First-principles data

According to DFT (LDA), Ru2Co2Ni in R3m, no. 160 (in the Fe2Co2Ni lattice) has a density of states within about 0.2 eV of the Fermi energy of 1.260 states/eV per atom, a near-E_F spin polarization of -18.71 % and a maximum local spin moment of 1.429 μB.

At the vdW-DF2 level, Hg2SO4 in P2/c, no. 13 ((001) plane strained biaxially by -3%) shows a hole effective mass m_h* harmonically averaged over directions of 0.461 mₑ, an E_strain of 5.135 meV atom⁻¹ and an average of the two in-plane principal stresses (tension taken as positive) of -1.412 GPa.

According to GFN1-xTB (tight binding), NaCl-type AgI has a V/N of 29 Å3/atom. Measurements on AgI (P6mm) find a volume of 34.45 Å³/atom (diffraction).

According to PET-MAD-S 1.6 (machine-learned potential), HfTiSe4 in Cmmm (+4.5% uniaxial strain along [100], other dimensions held) has an E_strain of 23.43 meV atom⁻¹ and an axial stress under uniaxial loading (tensile positive) of 6.394 GPa.

According to DFT (r2SCAN), ordered P2S1.5Se1.5 in Cm, no. 8 ((001) plane strained biaxially by +2.4%) has a density of states within about 0.2 eV of the Fermi energy of 0.106 states/eV per atom.

According to DFT (PBEsol), cubic SrTiO3 in Pm-3m has a V/N of 12 Å3/atom. When it is measured, the volume is 11.91 Å³/atom (diffraction).

At the WC level, Y2NBr3 in Ibam, no. 72 (pressure: 3 GPa) shows a hole effective mass m_h* harmonically averaged over directions of 0.608 mₑ.

According to DFT (PBEsol), CuGaS2 in R-3m (-1.5% biaxial strain in the (0001) plane) has a density of states within about 0.2 eV of the Fermi energy of 0.377 states/eV per atom, a ⟨v_F⟩ of 4.349 10⁵ m/s, an E_strain of 4.318 meV atom⁻¹ and an average of the two in-plane principal stresses (tension taken as positive) of -2.932 GPa.

According to DFT (LDA), chalcopyrite AgGaS2 in I-42d, no. 122 ((001) plane strained biaxially by -1%) has an a-axis lattice constant of 5.534 Å, a unit cell dimension c of 10.66 Å, a ρ of 4.919 g/cm³, a mean distance to the closest neighbouring atom of 2.327 Å, a min. Ga–1NN distance of 2.285 Å and a maximum distance from Ga to its first-shell neighbors of 2.285 Å. Experiment gives unstrained AgGaS2 (I-42d) a = 5.755 Å. Experiment gives unstrained AgGaS2 (chalcopyrite, I-42d) a density of 4.72 g/cm³ (X-ray).

According to PW91, rock salt InN in Fm-3m, no. 225 (remark: doubtful) has a density of states within about 0.2 eV of the Fermi energy of 0.018 states/eV per atom.

At the DFT (PBE) level, FeCoPtNi in P4mm, no. 99 shows a ΔH_f of 0.0 eV per atom.

At the hybrid DFT (HSE06) level, ordered Ge1.5Si1.5N4 in P-6, no. 174 (ε_[1-100] = -1.5%, uniaxial) shows a computed band gap E_g of 4.7 eV.

At the vdW-DF level, a 2D sheet of MnCdCl4 shows a maximum local spin moment of 4.669 μB.

According to PBEsol+U, CsLiMn3O6 in C2, no. 5 has a maximum local spin moment of 3.239 μB.

According to optB88-vdW, ThCo3 in R-3m (+1% biaxial strain in the (0001) plane) has a magnetic moment of 0.1 μ_B/atom.

According to hybrid DFT (HSE06), C40 WSi2 ((0001) plane strained biaxially by -1.5%) has a computed band gap E_g of 0.6 eV. Measurements on WSi2 (hexagonal, P6222) find a band gap of 0.4 eV (film, from temperature dependence of resistivity, resistivity versus temperature).

At the PET-MAD-S 1.6 (machine-learned potential) level, B2AlP2As in P3m1, no. 156 (ε_[0001] = +1.2%, uniaxial) shows a V/N of 15 Å3/atom.

At the r²SCAN+rVV10 level, CdGeSe2 in P4mm, no. 99 (in the CdSnSe2 lattice) shows a mean distance to the closest neighbouring atom of 2.723 Å and a Ge-site bond length averaged over the 4 nearest neighbours of 2.810 Å.

At the DFT (PBE) level, Li8VO6 in R-3 (+1% biaxial strain in the (0001) plane) shows a relative change in the (0001) interplanar spacing of -0.638 %.

According to DFT (PBEsol), cubic perovskite RbZnF3 in Pm-3m (remark: without LO-TO splitting) has an ω_max(Γ) of 368 cm-1.

According to DFT (PBEsol), Mg4SnZnO6 in P2/m, no. 10 (pressure: 4 GPa) has a computed band gap E_g of 0.8 eV.

According to PBE+D3(BJ), W2MoReS8 in Pmm2, no. 25 has an a-axis lattice constant of 3.144 Å, a unit-cell parameter b of 12.07 Å, a unit cell dimension c of 5.453 Å, a ρ of 7.272 g/cm³, a mean distance to the closest neighbouring atom of 2.396 Å and a min. S–1NN distance of 2.375 Å.

At the PET-OMat-S (machine-learned potential) level, PtBi4 in P4/nbm, no. 125 shows a V/N of 29 Å3/atom.

According to r²SCAN+D3(BJ), Hf2ZrSe4Te2 in P3m1, no. 156 has a V/N of 27 Å3/atom.

According to DFT (r2SCAN), a 2D sheet of TiSTe (both in-plane lattice constants changed by +2%) (remark: doubtful) has an electron affinity (EA) of 5.0 eV.

At the DFT (LDA) level, ordered Zr0.5Ti0.5SnTe4 in P2/m, no. 10 ((100) plane strained biaxially by +1.6%) shows a V/N of 30 Å3/atom.

At the DFT (PBEsol) level, ordered BeCd2Se1.5Te1.5 in P3m1, no. 156 shows a ΔH_f of -0.4 eV per atom.

According to DFT (PBE), ordered Cd0.5Hg0.5S in P-4m2, no. 115 ((001) plane strained biaxially by -1.5%) has a lowest zone-center optical phonon frequency (negative if imaginary) of 33.83 cm-1.

At the DFT (PBE) level, AlNbC2 in P3m1 shows a density of states within about 0.2 eV of the Fermi energy of 0.154 states/eV per atom.

At the MACE-MPA-0 (machine-learned potential) level, Mg4CdTe5 in R3m shows a lowest zone-center optical phonon frequency (negative if imaginary) of 21.99 cm-1.

At the PBE+U level, RbHoFeF6 in Imma shows a ΔH_f of -3.5 eV per atom.

According to PET-OMAD-S (machine-learned potential), ordered K0.5Li0.5HS in P-4m2, no. 115 (pressure: 12 GPa) (remark: without LO-TO splitting) has an ω_max(Γ) of 2398 cm-1.